First-principles data

low cristobalite (silica), uniaxial strain ∥ [100]: +1.2% | non-SCC DFTB (tight binding) | volume 13.7 Å³/atom [expt.: unstrained SiO2 (P41212): volume 14.35 Å³/atom (diffraction)]
trigonal Ga4SeS3 (P3m1), -1.6% (0001) biaxial strain | PBE+D3(BJ) | hole mass (harmonic mean over directions) 0.384 m_e | energy relative to the unstrained cell 5.156 meV/atom | mean in-plane stress, positive in tension -2.193 GPa
orthorhombic Al5B2P7 (Imm2) | PET-OMat-S+D3(BJ) (machine-learned potential) | formation energy -0.39 eV/atom
tetragonal Sr2CuCrO4 (P4/mmm) | PET-OMat-S (machine-learned potential) (remark: not the ground state) | elastic constant C44 45.58 GPa
PbH4 (Cmcm) | TPSS (remark: doubtful: it includes the strain energy of another functional's geometry) | formation energy 0.20 eV/atom
Ca2ZnCl6, atomically thin sheet | HSE06@PBE | electron affinity 3.21 eV
rutile germania, -2% (001) biaxial strain | rigid-ion Morse (force field) | energy relative to the unstrained cell 12.66 meV/atom | mean in-plane stress, positive in tension -11.19 GPa
orthorhombic HfTiSi4 (Amm2), uniaxial strain ∥ [100]: -1.5% | GGA-PBEsol | density of states within about 0.2 eV of the Fermi level 0.236 states/eV per atom | energy relative to the unstrained cell 2.844 meV/atom | uniaxial stress, positive in tension -3.743 GPa
orthorhombic Y3GeN3O2 (Fmm2), +0.75% (001) biaxial strain | r²SCAN | electron effective mass 0.72 m_e
Zn3S2Te (P3m1) | PET-OMAD-S (machine-learned potential) | lowest optical phonon at the zone centre (negative if imaginary) 42.08 cm⁻¹
orthorhombic MgSnO2 (Imma), at 8 GPa | LDA (VWN) | computed smallest direct gap 0.878 eV
cubic palladium disulfide (Pa-3), lattice fixed to that of PdSe2 | r2SCAN+SOC | computed band gap 0.00 eV [expt.: unstrained PdS2 (Pbca): band gap 0.7 eV]
tetragonal Au4VO4 (I-42m) | r²SCAN (remark: doubtful: it includes the strain energy of another functional's geometry) | formation energy -0.82 eV/atom
monoclinic SnSi5C6 (C2), at 10 GPa | r²SCAN | longest distance from Sn to its first shell of neighbours 2.101 Å | change in volume -4.293 %
alpha-gallium(III) oxide (R-3c) | HSE06@PBE | computed smallest direct gap 4.167 eV [expt.: smallest direct gap 5.3 eV (α (corundum))]
monoclinic Rb2SrPbBr6 (P21/c) | LDA (remark: doubtful: it includes the strain energy of another functional's geometry) | formation energy -1.99 eV/atom
trigonal Zn6SeTe5 (P3m1) | GGA-PBEsol | electron effective mass 0.11 m_e
HfNbN2 (P-6m2) | PET-OMAD-S (machine-learned potential) (remark: without LO-TO splitting) | highest zone-center phonon 621 cm-1
tetragonal CoNi2Pd (I-4m2), lattice fixed to that of CoNi2Cu | GGA-PBEsol | magnetic moment 0.81 μB/atom
rhombohedral InAl2BSb4 (R3m) | LDA | computed band gap 0.00 eV
tetragonal BiAlO3 (I4/mcm), lattice fixed to that of InAlO3 | LDA | hole mass (harmonic mean over directions) 1.069 m_e
Cd4SeTe3 (P3m1), +1% biaxial strain in the (0001) plane | r²SCAN | volume 34.0 Å³/atom
monoclinic Cd3ZnTe2Se2 (Pm), -2.25% (001) biaxial strain | GGA-PBEsol | lattice constant a 6.960 Å | lattice constant b 4.255 Å | lattice constant c 7.746 Å | density 5.905 g/cm³ | mean distance to the nearest neighbour 2.567 Å | shortest distance from Se to its first shell of neighbours 2.424 Å
TaNbO5 (Pm) | vdW-DF-cx (remark: doubtful) | hole mass (harmonic mean over directions) 2.141 m_e
rhombohedral RuCo2NiSi8 (R3m), uniaxial strain ∥ [11-20]: -3% | SevenNet-0 (machine-learned potential) | volume 13.5 Å³/atom
tetragonal RhCuAl4 (I422), uniaxial strain ∥ [001]: -1% | GGA-PBEsol | lattice constant c 4.941 Å
TaMoSe4, sheet, -2% uniaxial strain in its plane, at right angles to a shortest lattice vector | LDA | work function 5.65 eV
kieserite-type MgH2SeO5 (C2/c), +3% uniaxial strain along [010] | GGA-PBE | longest distance from Se to its first shell of neighbours 1.686 Å | mean transverse strain -0.887 %
rhombohedral HgCdTe2 (R3m) | r²SCAN | density 6.669 g/cm³ | mean distance to the nearest neighbour 2.841 Å | lattice constant a 4.646 Å | lattice constant c 22.71 Å | mean distance from the Cd site to its 4 nearest neighbours 2.840 Å
tetragonal Co2PtCuAl2 (P-4m2) | EAM (force field) (remark: doubtful: it relaxed to a cell whose proportions differ from the given one's by over 8%) | shear modulus (Hill average) 38.31 GPa | Young's modulus (Hill average) 102.6 GPa | elastic constant C11 163.8 GPa | elastic constant C12 51.69 GPa | elastic constant C13 97.19 GPa | elastic constant C33 142.6 GPa
MgGeN2 (P3m1) | r²SCAN | volume 11.9 Å³/atom
Si2GeSn (R3m), -2.4% biaxial strain in the (0001) plane | MACE-MPA-0 (machine-learned potential) | energy relative to the unstrained cell 11.55 meV/atom | mean in-plane stress, positive in tension -3.190 GPa